DFT-LDA gives TaPtCu4 (space group F-43m) a formation energy of -0.2 eV/atom. HSEsol predicts that LaAgSeS (space group P3m1, trigonal) has a volume of 26 Å³/atom. PET-MAD-S 1.6 (machine-learned potential) predicts that Hf<sub>2</sub>AlSi<sub>2</sub> (space group Immm, orthorhombic) has a lowest optical phonon at the zone centre (negative if imaginary) of 90.55 cm⁻¹. r2SCAN meta-GGA predicts that MnFe<sub>2</sub>Co<sub>3</sub> (space group P4/mmm, tetragonal) has a lattice constant a of 2.841 Å, a lattice constant c of 8.558 Å, a density of 8.254 g/cm³, a mean distance to the nearest neighbour of 2.444 Å, a shortest distance from Co to its first shell of neighbours of 2.423 Å and a longest distance from Co to its first shell of neighbours of 2.999 Å. GFN1-xTB (tight binding) predicts that TaTi3S4Se4 (space group P3m1) (remark: doubtful: it relaxed to a cell whose proportions differ from the given one's by over 8%) has a density of states within about 0.4 eV of the Fermi level of 0.971 states/eV per atom. PET-OMat-S (machine-learned potential) predicts that RbNaZn<sub>2</sub>As<sub>2</sub> (space group P-3m1, trigonal) has a bulk modulus of 32 GPa. HSE03 gives In<sub>5</sub>N<sub>2</sub>PAs<sub>2</sub> (space group Cm, monoclinic) a volume of 22 Å³/atom. HISS gives Pb5S4Te (space group I-4m2) a theoretical band gap of 1.0 eV. In the lab, K2UO4 (I4/mmm) shows a volume of 17.62 Å³/atom (diffraction). HISS+SOC predicts that K2UO4 (space group I4/mmm) has a volume of 17 Å³/atom. r2SCAN+D3(BJ)-ATM gives ZrVBr<sub>6</sub> (space group P-31m, trigonal) (under 4.5 GPa pressure) a largest spin moment on one atom of 2.443 μB. vdW-DF-C09 predicts that Al5NAs4 (space group Imm2) has a formation energy of -0.6 eV/atom. PET-OMAD-S+D3(BJ) (machine-learned potential) predicts that WMoS<sub>4</sub> (space group P-6m2, hexagonal) (-3% [11-20] uniaxial strain) has an energy relative to the unstrained cell of 11.30 meV/atom and a uniaxial stress, positive in tension of -7.592 GPa. PET-OMAD-S (machine-learned potential) predicts that half-Heusler LiCaP (space group F-43m) has a formation energy of -1.0 eV/atom. SevenNet-0 (machine-learned potential) gives Ca<sub>2</sub>Pd<sub>3</sub>Ga (space group R-3m, rhombohedral) (remark: without LO-TO splitting) a highest zone-center phonon frequency of 218 cm-1. r2SCAN+SOC predicts that Ta2Ru2CN (space group Pm) has a formation energy of -0.3 eV/atom. Stillinger-Weber (force field) gives Cd<sub>4</sub>SSe<sub>3</sub> (space group R3m, rhombohedral) (+2% biaxial strain parallel to (0001)) an energy relative to the unstrained cell of 7.754 meV/atom and a mean in-plane stress, positive in tension of 2.247 GPa. r2SCAN meta-GGA predicts that Ga<sub>2</sub>AsSb (space group Cm, monoclinic) has a lattice constant a of 13.82 Å, a lattice constant b of 4.175 Å, a lattice constant c of 7.233 Å, a density of 5.435 g/cm³, a mean distance to the nearest neighbour of 2.507 Å and a β of the conventional cell of 100.0 °. GGA-PBEsol gives Fr<sub>6</sub>Te<sub>2</sub>SeS (space group P3, trigonal) (remark: doubtful) a mean electron effective mass of 0.23 m_e. HSE06+D3(BJ) gives SiS (space group Cmc21) (+3% biaxial strain in the (010) plane) an energy relative to the unstrained cell of 15.61 meV/atom and a mean in-plane stress, positive in tension of 3.776 GPa. r2SCAN meta-GGA predicts that BaSr<sub>2</sub>ZnSi<sub>2</sub>O<sub>8</sub> (space group P-3m1, trigonal) has a lowest optical phonon at the zone centre (negative if imaginary) of 47.82 cm⁻¹, a mean electronic relative permittivity of 3.272, a long-wavelength refractive index (mean over directions) of 1.809 and a birefringence (extraordinary less ordinary index) of 0.042. PET-OMat-S (machine-learned potential) gives ZnHg2SeTe2 (space group P3m1) a formation energy of -0.3 eV/atom. DFT-LDA gives Ga<sub>3</sub>AlAsSb<sub>3</sub> (space group Pmm2, orthorhombic) a transverse speed of sound in a polycrystal of 2.558 km/s and an elastic Debye temperature of 284.1 K. When BiO2 (C2/c) is measured, a = 12.367, b = 5.118, c = 5.567 Å (powder diffraction, on the paper's own axes). r2SCAN meta-GGA predicts that BiO2 (space group C2/c) (-1.6% uniaxial strain along [100]) has a lattice constant a of 12.22 Å, a lattice constant b of 5.189 Å, a lattice constant c of 5.622 Å, a density of 9.412 g/cm³, a mean distance to the nearest neighbour of 2.103 Å and a shortest distance from Bi to its first shell of neighbours of 2.070 Å. PET-OMat-S (machine-learned potential) predicts that NbMo<sub>4</sub>Si (space group Amm2, orthorhombic) (-1% [001] uniaxial strain) has a volume of 16 Å³/atom.